Crystal & Space group & System & expt. & Method & Volume [Å³/atom] \\
\hline
Fe$_{2}$LaSi & C2/m & - & - & PET-OMat-S (machine-learned potential) & 18.5 \\
AlB2-type ZrB$_{2}$ & - & - & volume = 10.18 Å³/atom (diffraction) & SCAN & 10.2 \\
Pt3Rh & Cmmm & - & - & GGA-PBEsol & 14.7 \\
β-PbO & Pbcm & -0.5% biaxial strain in the (100) plane & unstrained PbO (Pbcm): volume = 19.22 Å³/atom (diffraction) & r2SCAN+rVV10 & 19.1 \\
Sn$_{2}$Mg$_{2}$Sr & I4/mmm & - & - & HISS & 29.1 \\
ZnLaSr$_{4}$ & P4/mmm & - & - & MACE-MPA-0 (machine-learned potential) & 42.5 \\
Zn$_{2}$Pd$_{4}$Mg$_{3}$ & P$\bar{3}$m1 & - & - & PET-MAD-S 1.6 (machine-learned potential) & 15.2 \\
NiCuSb & P4/nmm & - & - & PET-OMat-S (machine-learned potential) & 15.6 \\
ZnSbTe & Pmn21 & - & - & r²SCAN & 26.7 \\
MoN & P6$_{3}$/mmc & at 3 GPa & MoN (P63mc) at ambient pressure: volume = 10.01 Å³/atom (diffraction) & TPSS & 10.0 \\
Zn3Se2Te & P3m1 & - & - & optPBE-vdW & 25.9 \\
Pb2Fe2OS2F2 & I4/mmm & - & - & r²SCAN & 16.5 \\
SnPdY$_{2}$ & Amm2 & - & - & vdW-DF & 26.3 \\
LiKS & P6$_{3}$/mmc & - & - & MACE-MPA-0 (machine-learned potential) & 23.4 \\
Zn$_{4}$MgSe$_{5}$ & I$\bar{4}$ & - & - & GGA-PBEsol & 23.1 \\
GaBa & R$\bar{3}$m & -1.5% uniaxial strain along [11-20] & - & HISS & 39.1 \\